Computed values

Formula, Space group, System, Functional, Result, observed
ordered PbTe0.5S0.5, "R-3m, No. 166", "(11-20)-oriented surface, 10.9 Å thin film", r2SCAN meta-GGA, surface energy σ 0.4 J m-2, -
tetragonal TiSrO3, "I4/mcm, No. 140", -, DFT (PBE), unit-cell parameter a 5.564 Å; c-axis length 7.900 Å; mass per unit volume 4.984 g/cm3; ⟨d_NN⟩ 2.115 Å; minimum atomic pair distance r_min 1.973 Å, "a = 5.511, c = 7.796 Å (diffraction); TiSrO3 (Pm-3m): density 5.13 g/cm³ (specific gravity)"